Computed values

1. tetrataenite (NiFe), +0.5% biaxial strain in the (110) plane: GGA-PBEsol (remark: without LO-TO splitting) highest phonon wavenumber at q = 0 (without LO–TO splitting) 298 cm-1
2. Zn2PdNi [P4/mmm]: r2SCAN meta-GGA (remark: without LO-TO splitting) highest phonon wavenumber at q = 0 (without LO–TO splitting) 245 cm-1
3. Ca4PSbBr2 [P2/m]: r2SCAN meta-GGA (remark: without LO-TO splitting) highest phonon wavenumber at q = 0 (without LO–TO splitting) 259 cm-1
4. SrMg2Ag4 [I4/mmm]: PET-OMAD-S (machine-learned potential) (remark: without LO-TO splitting) highest phonon wavenumber at q = 0 (without LO–TO splitting) 351 cm-1
5. Ag2ZnIn2Se4S [Cm]: PET-OMat-S (machine-learned potential) (remark: without LO-TO splitting) highest phonon wavenumber at q = 0 (without LO–TO splitting) 305 cm-1
6. Ti3Rh2NiGaAl2 [Amm2]: GGA-PBEsol (remark: without LO-TO splitting) highest phonon wavenumber at q = 0 (without LO–TO splitting) 355 cm-1
7. rhombohedral Bi2Te3, at 1.5 GPa: rVV10 (remark: without LO-TO splitting) highest phonon wavenumber at q = 0 (without LO–TO splitting) 137 cm-1 [lab value: Bi2Te3 (R-3m) at ambient pressure: highest zone-centre phonon = 134 cm⁻¹ (single crystal, 298 K, A1g Raman mode, bulk, Raman spectroscopy)]
8. ScPtRh2 [P4/mmm], at 10 GPa: GGA-PBEsol (remark: without LO-TO splitting) highest phonon wavenumber at q = 0 (without LO–TO splitting) 269 cm-1
9. ordered In0.75Al0.25P0.25As0.75 [Pmm2], at 1 GPa: HSE06 hybrid DFT (remark: without LO-TO splitting) highest phonon wavenumber at q = 0 (without LO–TO splitting) 388 cm-1
10. ordered Si2.5Ge1.5C [R3m], at 6 GPa: GGA-PBEsol (remark: without LO-TO splitting) highest phonon wavenumber at q = 0 (without LO–TO splitting) 739 cm-1
11. Rb2CsRhF6 [Fm-3m]: r2SCAN meta-GGA (remark: without LO-TO splitting) highest phonon wavenumber at q = 0 (without LO–TO splitting) 555 cm-1
12. V2MoFe [Fm-3m]: SevenNet-0 (machine-learned potential) (remark: without LO-TO splitting) highest phonon wavenumber at q = 0 (without LO–TO splitting) 201 cm-1
13. Zr2S [P-3m1]: SevenNet-l3i5 (machine-learned potential) (remark: without LO-TO splitting) highest phonon wavenumber at q = 0 (without LO–TO splitting) 363 cm-1
14. Pb4PtS4Se [R-3m]: MACE-MPA-0 (machine-learned potential) (remark: without LO-TO splitting) highest phonon wavenumber at q = 0 (without LO–TO splitting) 248 cm-1
15. KLaPo2 [P63/mmc]: vdW-DF-C09 (remark: without LO-TO splitting) highest phonon wavenumber at q = 0 (without LO–TO splitting) 145 cm-1
16. wurtzite ZnTe [P63mc]: MACE-MPA-0 (machine-learned potential) (remark: without LO-TO splitting) highest phonon wavenumber at q = 0 (without LO–TO splitting) 167 cm-1 [lab value: ZnTe (zinc blende, F-43m): highest zone-centre phonon = 177 cm⁻¹ (single crystal, 300 K, off-resonance Raman)]